TlAg2InTe4 (No. 121) / r²SCAN+rVV10 / net spin moment 0.00 μ_B/atom
Pd2CuBe (No. 225) / GGA-PBEsol / compression modulus 191 GPa
Li2InSb (No. 225) / r²SCAN / cell volume per atom 21.0 A^3/atom
beta-lithium gallate / r²SCAN+rVV10 / cell volume per atom 10.6 A^3/atom; vs expt.: volume = 10.75 Å³/atom (diffraction)
LuNiZn4 (P-6m2) / r²SCAN / ρ 8.96 g/cm^3 / E_compound − E_competing phases -5 meV atom⁻¹ / cohesive energy 2.83 eV/atom / D(E_F) 0.45 per eV per atom
Cs2ThO3 (cesium thorate) (No. 12) / HSE / calculated minimum direct energy gap 4.42 eV
V2N (divanadium nitride) (No. 58) / r²SCAN / calculated band gap 0.00 eV
PbNbS2 (No. 194) / r²SCAN / cell volume per atom 22.0 A^3/atom
LiScCdP2 (No. 156) / r²SCAN, of the electrons alone, at long wavelengths / birefringence Δn 0.125 / refractive index 3.610
β-vanadium pentoxide / r²SCAN / cell volume per atom 11.6 A^3/atom; vs expt.: V2O5 (Pmmn): volume = 12.91 Å³/atom (diffraction)
InGeSe3 (No. 148) / HSE / calculated minimum direct energy gap 1.82 eV
TlCrSe2 (P-3m1) / HSE / calculated band gap 0.00 eV